Si5C3 (space group Cm, No. 8), biaxial ε_∥ = -2.4%, (001) plane | GFN1-xTB (tight binding) | density of states N(E) averaged over approximately E_F ± 0.2 eV 0.081 states/eV per atom | strain energy 14.12 meV per atom | avg. in-plane stress (+ = tension) -6.553 GPa
YN (space group P63/mmc, No. 194) | PBEsol | mean atomic volume 16.8 A^3/atom; vs measured: YN (Fm-3m): volume 14.50 Å³/atom (diffraction)